DFT results

bcc Au by AM05 -> volume 17.0 Å³/atom; vs experimental value: Au (Fm-3m): volume = 16.88 Å³/atom (293 K, diffraction)
TiZr2NbSi4 (Pmmm) by DFT-LDA -> density of states within about 0.2 eV of the Fermi energy 0.531 states/eV per atom
BiPb (P4/mmm, no. 123), ε$_{biax}$ = -2% in the (110) plane by DFT (PBEsol) -> density of states within about 0.2 eV of the Fermi energy 0.512 states/eV per atom, average electron speed at the Fermi level 11.12 10⁵ m/s, mean in-plane stress (negative in compression) -0.458 GPa
gamma-MoC (P-6m2), at 6 GPa by DFT (PBE) -> resistivity–mean free path product in the basal plane 15.37 10⁻¹⁶ Ω m², ρλ along the c-axis 18.69 10⁻¹⁶ Ω m²
Cd$_2$CaP$_2$ (P$\bar{3}$m1, no. 164), +2% biaxial strain in (0001), no Poisson relaxation by DFT (PBEsol) -> calculated energy gap 0.74 eV; vs experimental value: unstrained Cd2CaP2 (P-3m1): band gap = 1.58 eV (powder, photoluminescence)
ordered W$_{0.75}$Mo$_{0.25}$O$_3$ (I4mm, no. 107), ε$_{biax}$ = -0.75% in the (100) plane by DFT (PBE) (remark: doubtful: the gap is so narrow that the bands may be inverted) -> hole conductivity effective mass (directional harmonic mean) 1.640 m_0
InRhLa (P$\bar{6}$2m, no. 189) by optB88-vdW (remark: doubtful: it includes the strain energy of another functional's geometry) -> ΔH$_f$ -0.76 eV per atom
V$_2$Cu$_3$Sb$_4$ (P6$_3$/mmc, no. 194), under uniaxial strain of -1.5% in the [1$\bar{1}$00] direction by DFT (PBEsol) -> volume 17.8 Å³/atom
Al$_3$Pt$_2$ (P$\bar{3}$m1, no. 164), under 16 GPa by r2SCAN meta-GGA -> density of states within about 0.2 eV of the Fermi energy 0.154 states/eV per atom, T$_m$ 1834 K; vs experimental value: Al3Pt2 (P-3m1) at ambient pressure: melting point = 1800 K (thermal analysis)
As$_2$PI (P3m1, no. 156) by revTPSS -> calculated energy gap 0.00 eV
Ca$_2$Hg$_2$AsSb (P4mm, no. 99) by PET-OMat-S (machine-learned potential) -> incompressibility 29 GPa
MoWS$_2$Se$_2$ (Pm, no. 6) by PBE+D3(BJ) -> unit-cell edge length a 5.560 Å, unit-cell edge length b 3.214 Å, cell length c 12.49 Å, mass density 7.469 g cm⁻³, mean nearest-neighbour distance 2.446 Å, angle between the a and c axes of the conventional cell 90.00 °
NbLiO$_2$ (P6$_3$/mmc, no. 194), under 1.5 GPa by PBE+SOC -> hole conductivity effective mass (directional harmonic mean) 0.682 m_0
AgBGe (P6$_3$/mmc, no. 194) by DFT (PBEsol) -> ΔH$_f$ 0.54 eV per atom
PtZnF$_6$ (R$\bar{3}$, no. 148) by DFT (PBEsol) -> volume 12.3 Å³/atom; vs experimental value: volume = 12.37 Å³/atom (diffraction)
Al$_3$GaInSb$_5$ (Imm2, no. 44) by PET-MAD-S 1.6 (machine-learned potential) (remark: without LO-TO splitting) -> highest-frequency Γ mode without LO–TO splitting 327 cm-1
Ti$_2$ZrPb$_3$O$_9$ (Pm, no. 6), ε$_{biax}$ = +2.25% in the (001) plane by DFT (PBEsol) -> hole conductivity effective mass (directional harmonic mean) 0.563 m_0, energy difference ΔE with respect to the unstrained lattice 7.415 meV/atom, mean in-plane stress (negative in compression) 4.176 GPa
NiPtS$_2$ (R3m, no. 160) by DFT-LDA -> calculated energy gap 0.00 eV
ordered W$_{0.5}$Mo$_{0.5}$O$_3$ (P4cc, no. 103), ε$_{biax}$ = -2.25% in the (001) plane by PET-OMat-S (machine-learned potential) -> energy difference ΔE with respect to the unstrained lattice 7.032 meV/atom, mean in-plane stress (negative in compression) -3.900 GPa
WTaSe$_2$Te$_2$ (P$\bar{6}$m2, no. 187), ε$_{biax}$ = +1.5% in the (0001) plane by r²SCAN+rVV10 -> density of states within about 0.2 eV of the Fermi energy 0.740 states/eV per atom
ordered Ba$_{0.5}$Sr$_{0.5}$F$_2$ (P4/mmm, no. 123) by DFT (PBE) -> low-frequency dielectric constant 8.6
Zr$_2$GeSiO$_8$ (Pm, no. 6) by MACE-MPA-0 (machine-learned potential) -> ΔH$_f$ -2.76 eV per atom
Mg2AuCu3 (R-3m) by PBE+D3 -> density of states within about 0.2 eV of the Fermi energy 0.430 states/eV per atom
osbornite (TiN) by DFT (PBE) -> incompressibility 277 GPa; vs experimental value: bulk modulus = 277 GPa
YSc$_2$BN$_4$ (P3m1, no. 156), under 8 GPa by DFT (PBEsol) -> unit-cell edge length a 3.369 Å, cell length c 10.24 Å, mass density 4.051 g cm⁻³, mean nearest-neighbour distance 1.892 Å, Y-site bond length averaged over the 4 nearest neighbours 2.155 Å
ordered Si$_{0.5}$Ge$_{0.5}$ (I$\bar{4}$m2, no. 119) by SevenNet-0 (machine-learned potential) -> volume 17.2 Å³/atom
Ag2In4Sn (I4mm), +0.8% biaxial strain in the (100) plane by DFT (PBEsol) -> density of states within about 0.2 eV of the Fermi energy 0.444 states/eV per atom, energy difference ΔE with respect to the unstrained lattice 0.620 meV/atom, mean in-plane stress (negative in compression) 0.576 GPa
ScInO$_3$ (R3c, no. 161) by DFT (PBE) -> C$_{13}$ 106.1 GPa, C$_{33}$ 221.2 GPa, C$_{44}$ 67.48 GPa
Ge$_3$Si$_2$C$_7$ (Cm, no. 8), ε$_{biax}$ = -1.2% in the (100) plane by DFT (PBE) -> calculated energy gap 0.00 eV
SnTi$_2$Sr$_3$O$_9$ (P4/mmm, no. 123) by r2SCAN meta-GGA -> ΔH$_f$ -3.15 eV per atom
Ti (P6/mmm), +0.8% biaxial strain in the (11-20) plane by EAM (force field) -> wavenumber of the lowest-lying optical phonon at the Brillouin zone centre (negative if imaginary) -86.17 cm-1
GeSiO4 (F-43m), at 5 GPa by PBE+SOC (remark: doubtful) -> hole conductivity effective mass (directional harmonic mean) 1.668 m_0